Benchmark for Pd3Bi2S2 (I213)

### Lattice constant a
| source | value | notes |
|---|---|---|
| expt. | 8.303 Å | 293 K, X-ray powder diffraction |
| expt. | 8.31 Å | vymazalováite, cubic |
| expt. | 8.31 Å | cubic, chiral, 300 K, powder XRD |
| r²SCAN | 8.39 Å | calculated |